Calculated properties

Compound & Space group & System & Method & Result & expt. \\
\hline
O$_{2}$Se$_{2}$VY & P$\bar{4}$m2 & - & DFT (PBE) & a-axis length 3.664 Å; c-axis lattice parameter 9.140 Å; D$_{calc}$ 4.464 g cm⁻³; mean nearest-neighbor separation 2.240 Å; smallest first-neighbour distance of oxygen 2.145 Å; longest O–X distance (X = first-shell neighbor) 2.145 Å & - \\
Al$_{2}$RhRu & P2/m & - & r2SCAN meta-GGA & a-axis length 5.156 Å; unit-cell parameter b 4.214 Å; c-axis lattice parameter 7.289 Å; D$_{calc}$ 8.114 g cm⁻³; mean nearest-neighbor separation 2.555 Å; conventional-cell β 90.08 deg & - \\
C$_{3}$Hf$_{4}$N & Cmmm & +3% strain applied along the [100] axis & DFT (PBEsol) & a-axis length 6.672 Å; unit-cell parameter b 9.116 Å; c-axis lattice parameter 3.215 Å; D$_{calc}$ 12.97 g cm⁻³; mean nearest-neighbor separation 2.278 Å; smallest first-neighbour distance of hafnium 2.275 Å & - \\
GdPd & Cmcm & - & DFT (PBEsol) & a-axis length 3.735 Å; unit-cell parameter b 10.52 Å; c-axis lattice parameter 4.494 Å; D$_{calc}$ 9.923 g cm⁻³; mean nearest-neighbor separation 2.894 Å; smallest first-neighbour distance of gadolinium 2.912 Å & a = 3.736, b = 10.55, c = 4.548 Å (diffraction, on the paper's own axes) \\